D022 MoNi3 (I4/mmm) was studied in HSE06 (remark: without LO-TO splitting), where its highest optical phonon frequency at Γ equals 270 cm^-1.

Within PBEsol, BaCu2GeS4 (P3121) (at 1 GPa) (remark: without LO-TO splitting) is found to have a highest optical phonon frequency at Γ of 392 cm^-1.

Within PBEsol, Hg6ZnS2Se5 (R3m) (+3.38% shear strain between [0001] and [1-100]) (remark: without LO-TO splitting) is found to have a highest optical phonon frequency at Γ of 259 cm^-1.

Within SevenNet-0 (machine-learned potential), tetragonal Zn3BeN2O (#123) (remark: without LO-TO splitting) is found to have a highest optical phonon frequency at Γ of 1162 cm^-1.

orthorhombic Hg4ZnSe2Te3 (#44) (shear strain of +3% between the [001] and [010] directions) was studied in Stillinger-Weber (force field) (remark: without LO-TO splitting), where its highest optical phonon frequency at Γ equals 288 cm^-1.

monoclinic Ga3AlNAs3 (#6) (biaxial ε_∥ = +0.5%, (001) plane) was studied in MACE-MPA-0+D3(BJ) (machine-learned potential) (remark: without LO-TO splitting), where its highest optical phonon frequency at Γ equals 438 cm^-1.

cubic LuZr3N4 (#221) was studied in LDA (remark: without LO-TO splitting), where its highest optical phonon frequency at Γ equals 537 cm^-1.

rhombohedral CsRbHCl (#160) (biaxial ε_∥ = -0.8%, (0001) plane) was studied in LDA (remark: without LO-TO splitting), where its highest optical phonon frequency at Γ equals 605 cm^-1.

Within r²SCAN+D3(BJ), rhombohedral In2N (#166) (remark: without LO-TO splitting) is found to have a highest optical phonon frequency at Γ of 319 cm^-1.

Within r²SCAN+D3(BJ), Sn2O3 (C2/m) (-1% biaxial strain in the (001) plane) (remark: without LO-TO splitting) is found to have a highest optical phonon frequency at Γ of 690 cm^-1.

monoclinic Ge3SSe2 (#15) was studied in PET-OMAD-S (machine-learned potential) (remark: without LO-TO splitting), where its highest optical phonon frequency at Γ equals 180 cm^-1.

Within PET-OMat-S (machine-learned potential), ZnN6 (C2) (remark: without LO-TO splitting) is found to have a highest optical phonon frequency at Γ of 2314 cm^-1.

rhombohedral InScAl3N5 (#160) (+1.2% axial strain in the [0001] direction) was studied in PBEsol (remark: without LO-TO splitting), where its highest optical phonon frequency at Γ equals 793 cm^-1.

trigonal CV2 (#164) (uniaxially strained by +3% along [0001], zero transverse strain) was studied in HSE12 (remark: without LO-TO splitting), where its highest optical phonon frequency at Γ equals 691 cm^-1.

monoclinic NaRbBi2O4 (#5) was studied in r2SCAN (remark: without LO-TO splitting), where its highest optical phonon frequency at Γ equals 557 cm^-1.

In experiments on unstrained HfO2 (P21/c), the highest zone-centre phonon is 773 cm⁻¹ (Raman scattering). Within r2SCAN, o-hafnium oxide (#29) (-4.5% axial strain in the [001] direction) (remark: without LO-TO splitting) is found to have a highest optical phonon frequency at Γ of 763 cm^-1.

Within r²SCAN+D3(BJ)-ATM, monoclinic CuNbO3 (#12) (remark: without LO-TO splitting) is found to have a highest optical phonon frequency at Γ of 883 cm^-1.

In experiments on CaO (Fm-3m), the highest zone-centre phonon is 295 cm⁻¹ (infrared dielectric response). Within PBEsol, CaO (P63/mmc) (remark: without LO-TO splitting) is found to have a highest optical phonon frequency at Γ of 381 cm^-1.

Within PBEsol, trigonal ordered Mg0.5Zn0.5O (#156) (remark: without LO-TO splitting) is found to have a highest optical phonon frequency at Γ of 535 cm^-1.

Within HSE06, YMoN3 (Ama2) (remark: without LO-TO splitting) is found to have a highest optical phonon frequency at Γ of 966 cm^-1.

Within GAM, Sr4P2ClBr (P2/m) (remark: without LO-TO splitting) is found to have a highest optical phonon frequency at Γ of 264 cm^-1.

Within r2SCAN, orthorhombic Ti4ZnPd (#65) (remark: without LO-TO splitting) is found to have a highest optical phonon frequency at Γ of 307 cm^-1.

rhombohedral magnesium orthovanadate (#166) was studied in r2SCAN (remark: without LO-TO splitting), where its highest optical phonon frequency at Γ equals 875 cm^-1.

Within r²SCAN+D3(BJ), trigonal Hg2Ga2S3Te (#156) (under 1 GPa) (remark: without LO-TO splitting) is found to have a highest optical phonon frequency at Γ of 253 cm^-1.